Comparing methods with experiment: formation energy

### vacancy-ordered double perovskite Cs2NbCl6
| source | value | notes |
|---|---|---|
| r2SCAN+rVV10 | -2.056 eV/atom | calculated |
| expt. | -1663 kJ/mol, or -1.915 eV/atom | formation enthalpy |

### α-ZnCl2
| source | value | notes |
|---|---|---|
| DFT-PBEsol | -1.167 eV/atom | calculated |
| rev-vdW-DF2 | -1.28 eV/atom | calculated |
| HSE06+D3 | -1.35 eV/atom | calculated |
| expt. | -415.3 kJ/mol, or -1.435 eV/atom | formation enthalpy, α, 298 K |

### 1T-ZrTe2 (P-3m1)
| source | value | notes |
|---|---|---|
| DFT (LDA) | -0.91 eV/atom | calculated |
| DFT-PBE | -0.892 eV/atom | calculated |
| DFT-r2SCAN | -1.066 eV/atom | calculated |
| expt. | -294.1 kJ/mol, or -1.016 eV/atom | formation enthalpy, powder, 298.15 K, fluorine combustion calorimetry |

### CaO2 (I4/mmm)
| source | value | notes |
|---|---|---|
| DFT (LDA) | -2.188 eV/atom | calculated |
| DFT-r2SCAN | -2.081 eV/atom | calculated |
| DFT-HSE06 | -1.892 eV/atom | calculated |
| expt. | -157.5 kcal/mol, or -2.277 eV/atom | formation enthalpy |
| expt. | -661 kJ/mol, or -2.28 eV/atom | formation enthalpy, 298 K |
| expt. | -156.4 kcal/mol, or -2.261 eV/atom | formation enthalpy, tetragonal, 298 K |

### neodymium orthoferrite (NdFeO3)
| source | value | notes |
|---|---|---|
| PBE0 | -2.714 eV/atom | calculated |
| DFT (LDA) | -2.646 eV/atom | calculated |
| DFT-PBE | -2.352 eV/atom | calculated |
| expt. | -1358 kJ/mol, or -2.814 eV/atom | formation enthalpy, 298.15 K, solid-state electrochemical cells and DSC |
| expt. | -1362 kJ/mol, or -2.824 eV/atom | formation enthalpy, 298.15 K |

### orthorhombic MnP
| source | value | notes |
|---|---|---|
| DFT-r2SCAN | -0.558 eV/atom | calculated |
| DFT-PBE | -0.627 eV/atom | calculated |
| r2SCAN+rVV10 | -0.596 eV/atom | calculated |
| expt. | -113 kJ/mol, or -0.5856 eV/atom | formation enthalpy, B31, 298 K |
| expt. | -96.3 kJ/mol, or -0.499 eV/atom | formation enthalpy, powder |
| expt. | -27 kcal/mol, or -0.585 eV/atom | formation enthalpy, 298 K |

### RbSb (P212121)
| source | value | notes |
|---|---|---|
| DFT-PBEsol | -0.417 eV/atom | calculated |
| DFT-PBE | -0.433 eV/atom | calculated |
| DFT-r2SCAN | -0.578 eV/atom | calculated |
| expt. | -100 kJ/mol, or -0.5182 eV/atom | formation enthalpy, 298.15 K, National Bureau of Standards selected value |

### Dy2O2S (P-3m1)
| source | value | notes |
|---|---|---|
| r2SCAN+rVV10 | -3.615 eV/atom | calculated |
| r2SCANh | -3.58 eV/atom | calculated |
| DFT-r2SCAN | -3.559 eV/atom | calculated |
| expt. | -1762 kJ/mol, or -3.653 eV/atom | formation enthalpy, powder, average of compiled experimental values |

### Cu2SO4 (Fddd)
| source | value | notes |
|---|---|---|
| r2SCAN+rVV10 | -0.998 eV/atom | calculated |
| DFT-PBE | -0.85 eV/atom | calculated |
| DFT-r2SCAN | -0.972 eV/atom | calculated |
| expt. | -748 kJ/mol, or -1.11 eV/atom | formation enthalpy, 298.15 K |
| expt. | -179.6 kcal/mol, or -1.113 eV/atom | formation enthalpy, 298 K |
| expt. | -179.4 kcal/mol, or -1.111 eV/atom | formation enthalpy |

### wadeite-type K2TiSi3O9
| source | value | notes |
|---|---|---|
| r2SCANh | -2.995 eV/atom | calculated |
| DFT-r2SCAN | -2.968 eV/atom | calculated |
| DFT-HSE06 | -2.844 eV/atom | calculated |
| expt. | -4395.1 kJ/mol, or -3.0368 eV/atom | formation enthalpy, wadeite, 298 K, drop-solution calorimetry |

### Cu6As4S9 (P1)
| source | value | notes |
|---|---|---|
| DFT-r2SCAN | -0.269 eV/atom | calculated |
| r2SCAN+rVV10 | -0.272 eV/atom | calculated |
| expt. | -434 kJ/mol, or -0.237 eV per atom | formation enthalpy, at 298 K, by electromotive force measurements |
| expt. | -434.7 kJ/mol, or -0.2371 eV/atom | formation enthalpy, 298 K, EMF with Cu+ solid electrolyte |
| expt. | -419.5 kJ/mol, or -0.2288 eV/atom | formation enthalpy, 298 K, EMF |

### CoTe2 (Pnnm)
| source | value | notes |
|---|---|---|
| DFT-PBEsol | -0.23 eV/atom | calculated |
| DFT (LDA) | -0.258 eV/atom | calculated |
| expt. | -19.5 kcal/mol, or -0.282 eV/atom | formation enthalpy, measured at 603-723 K, corrected to 298 K with estimated heat capacity change, emf cell |